Calculated properties

- CuVAs2S6 in P1, no. 1: HSE06 theoretical energy gap 1.7 eV
- 4H-BaMnO3 in P63/mmc, no. 194: spin-polarised G₀W₀@HSE06 HSE06+G0W0 offset of the lowest empty d level above the conduction band minimum 0.00 eV
- Cd3Se2S in P3m1, no. 156: r2SCAN+rVV10 net magnetic moment μ 0.0 μB per atom
- GdCuO2 in R-3m: r2SCAN+U+rVV10 incompressibility 124 GPa
- CrGa4 in Im-3m, no. 229: r2SCAN net magnetic moment μ 0.0 μB per atom
- B20 RuGe: evGW0 from r2SCAN minimum direct band gap (evGW0) 0.44 eV [measured: band gap = 0.15 eV (B20 cubic, ceramic, electrical resistivity)]
- BaSn3 in I4/mmm, no. 139: the RPA on formation and cohesion (on r2SCAN's orbitals) (remark: from white Sn) ACFDT-RPA formation energy -0.531 eV/atom [measured: BaSn3 (P63/mmc): formation enthalpy = -189 kJ/mol, or -0.49 eV/atom (from Ba and grey Sn)]
- BaMgF4 in Cmc21, no. 36: HSE06 theoretical energy gap 9.3 eV [measured: optical gap = 9.5 eV (absorption onset from transmission and excitation spectra)]
- Ag3HfTe4 in P-43m, no. 215: r2SCAN+rVV10 formation energy -0.3 eV/atom
- LiGe3SbTe5 in R3m: HSE06 theoretical min. direct gap 1.17 eV
- Cs3NaPb4 in Cmcm, no. 63: r2SCAN atomic volume 45 A^3/atom [measured: volume = 43.46 Å³/atom (diffraction)]
- Al2GeO5 in Cmcm, no. 63: r2SCAN G 108 GPa, Young's modulus E 279 GPa
- LiCaBr3 in P21/m, no. 11: HSE06 theoretical energy gap 6.0 eV
- Ta4NiGa in P4/mcc, no. 124: r2SCAN relative excess of the density of states just below the Fermi level over that just above -29.1 %, smaller of the densities of states just below and just above the Fermi level 0.45 per eV per atom
- Ba2AgInP2F2 in P-4m2, no. 115: HSE06 theoretical min. direct gap 1.02 eV, mass density 5.62 g/cc, decomposition energy (negative if stable) 7 meV per atom
- CsGd2CuTe4 in C2/m, no. 12, (100) facet: r2SCAN surface formation energy 0.4 J/m2